DFT results

antifluorite lithium sulphide (Fm-3m) | DFT-PBE | E_form: -1.35 eV/atom [observed: formation enthalpy -441.4 kJ/mol (298 K)]
hexagonal MoTiN2 (P-6m2) | DFT-PBE | E_form: -1.03 eV/atom
NaSc3HgSbAs3 (R3m) | DFT-PBE | E_form: -0.47 eV/atom
trigonal Pb4Si5Ge3 (P3m1) | DFT-PBEsol (remark: doubtful: it includes the strain energy of another functional's geometry) | E_form: 0.34 eV/atom
triclinic Al2Ga4AsP5 (P1) | MACE-MPA-0 (machine-learned potential) | E_form: -0.48 eV/atom
Hf5ZrN6 (C2/m) | DFT-PBEsol | E_form: -1.98 eV/atom
trigonal HgCdTe2 (P3m1) | MACE-MPA-0 (machine-learned potential) | E_form: -0.34 eV/atom
trigonal PtAsBr (P3m1), two-dimensional (2D) nanosheet, 1 ML | PET-MAD-S 1.6 (machine-learned potential) (remark: doubtful: it includes the strain energy of another functional's geometry) | E_form: -0.39 eV/atom
hexagonal lithium persulfide (LiS) (P-62m) | DFT-PBE (remark: doubtful: it includes the strain energy of another functional's geometry) | E_form: -0.91 eV/atom
NbWS2Se2 (Cm) | PET-OMat-S (machine-learned potential) (remark: doubtful: it includes the strain energy of another functional's geometry) | E_form: -0.80 eV/atom
rutile germanium oxide | DFT-PBEsol | E_form: -1.76 eV/atom [observed: formation enthalpy -2.004 eV/atom (298.15 K)]
trigonal Si3Ge2Sn (P3m1) | DFT-PBEsol | E_form: 0.09 eV/atom
monoclinic GeHf4SnN8 (Pm) | DFT-PBE | E_form: -0.88 eV/atom
monoclinic Al2Cu2Pt (C2/m) | PET-OMat-S (machine-learned potential) | E_form: -0.51 eV/atom
monoclinic Ga4Se3Te3 (Cm) | PBE+D3(BJ) | E_form: -0.27 eV/atom
Pd2BiSb (P-6m2) | r²SCAN+rVV10 (remark: doubtful: it includes the strain energy of another functional's geometry) | E_form: -0.35 eV/atom
orthorhombic AlGaMn2 (Pmmm) | DFT (r2SCAN) (remark: doubtful: it includes the strain energy of another functional's geometry) | E_form: -0.27 eV/atom
orthorhombic KCsSe3 (Cmc21) | DFT-PBE | E_form: -0.82 eV/atom
cubic AgNaO (F-43m) | PBE+D3(BJ) (remark: doubtful: it includes the strain energy of another functional's geometry) | E_form: -0.56 eV/atom
pyrite-type titania | DFT (LDA) (remark: doubtful: it includes the strain energy of another functional's geometry) | E_form: -3.17 eV/atom [observed: TiO2 (phase not stated): formation enthalpy -944.7 kJ/mol (298 K)]
orthorhombic BiLiCl2Br2 (Cmmm), two-dimensional (2D) nanosheet, 1 ML | r²SCAN+rVV10 | E_form: -1.32 eV/atom
cubic rubidium fluoride (RbF) (Fm-3m) | SevenNet-0 (machine-learned potential) | E_form: -2.65 eV/atom [observed: formation enthalpy -557.7 kJ/mol (B1, 298.15 K)]
LiP5 (Pna21) | DFT (r2SCAN) (remark: doubtful: it includes the strain energy of another functional's geometry) | E_form: -0.25 eV/atom
monoclinic TiZrSe4 (P2/m) | DFT (r2SCAN) (remark: doubtful: it includes the strain energy of another functional's geometry) | E_form: -1.40 eV/atom
cubic WTa3C4 (Pm-3m) | PET-OMAD-S (machine-learned potential) | E_form: -0.46 eV/atom
B2Al2AsPSb2 (R3m) | DFT (LDA) (remark: doubtful: it includes the strain energy of another functional's geometry) | E_form: -0.03 eV/atom
HgMg4ZnS4Se2 (Cm) | PET-OMAD-S (machine-learned potential) | E_form: -1.05 eV/atom
hexagonal BiCu (P63/mmc) | DFT-PBE (remark: doubtful: it includes the strain energy of another functional's geometry) | E_form: 0.10 eV/atom
ReVSe2S2, two-dimensional (2D) nanosheet | DFT-PBE | E_form: -0.69 eV/atom
L12 Au3Li | MS2 (remark: doubtful: it includes the strain energy of another functional's geometry) | E_form: -0.34 eV/atom
monoclinic Rh3Te4 (C2/m) | DFT-PBEsol | E_form: -0.41 eV/atom
tetragonal NiCoSr2O5 (P4/mmm) | DFT-PBEsol (remark: doubtful: it includes the strain energy of another functional's geometry) | E_form: -1.84 eV/atom